La2ScAlO6 in I4/m, +1% (001) biaxial strain by r2SCAN meta-GGA → energy relative to the unstrained cell 2.192 meV/atom, mean in-plane stress, positive in tension 3.139 GPa
Al4C2Sn in R3m by PBE+D3(BJ) → volume 15 Å³/atom
LuLaIr6B4 in P6/mmm by DFT (PBEsol) → density of states within about 0.4 eV of the Fermi level 0.361 states/eV per atom
BaSr2O3 in P-3m1, [0001] axis strained uniaxially by -2% by DFT (PBEsol) → calculated band gap 2.6 eV
In2GaAlS6 in P-6m2, at 2 GPa by r2SCAN meta-GGA → change in volume -2.206 %
Li8SnO6 in R-3, -2% (10-10) biaxial strain by rigid-ion Morse (force field) → volume 9 Å³/atom; vs experiment: unstrained Li8SnO6 (R-3): volume 8.77 Å³/atom (diffraction)
Ir4Ni4Ge3Si5 in Pm, +5.4% shear strain between [100] and [001] by DFT (PBEsol) → mean distance to the nearest neighbour 2.348 Å, shortest distance from Ni to its first shell of neighbours 2.263 Å, longest distance from Ni to its first shell of neighbours 2.975 Å
LuIn2GaO6 in R3 by MACE-MPA-0 (machine-learned potential) → lowest optical phonon at the zone centre (negative if imaginary) 114.7 cm⁻¹
Ca6SiGeO2 in Imm2, [100] axis strained uniaxially by +1.6% by DFT (PBE) → energy relative to the unstrained cell 1.789 meV/atom, uniaxial stress, positive in tension 1.768 GPa
In3PSb2 in I-4m2 by RPBE → volume 34 Å³/atom
La2AlGaO6 in R-3, at 5 GPa by MACE-MPA-0 (machine-learned potential) → volume 11 Å³/atom
CaNb2O6 in P42/mnm, -3.6% (001) biaxial strain by r2SCAN meta-GGA → volume 12 Å³/atom; vs experiment: unstrained CaNb2O6 (Pbcn): volume 12.41 Å³/atom (diffraction)
cubic perovskite KMnF3 by PBEsol+U → net magnetic moment 0.0 μB/atom
TiReS2Se2, sheet by DFT (PBEsol) (remark: doubtful) → work function 5.7 eV
hexagonal diamond Si by DFT (PBEsol) (remark: without LO-TO splitting) → highest zone-center phonon frequency 504 cm-1; vs experiment: highest zone-centre phonon 516 cm⁻¹ (4-layer polytype, powder, Raman at room temperature)
MnZnOS in P3m1, [0001] axis strained uniaxially by -0.75% by SevenNet-l3i5 (machine-learned potential) → energy relative to the unstrained cell 0.187 meV/atom, uniaxial stress, positive in tension -0.471 GPa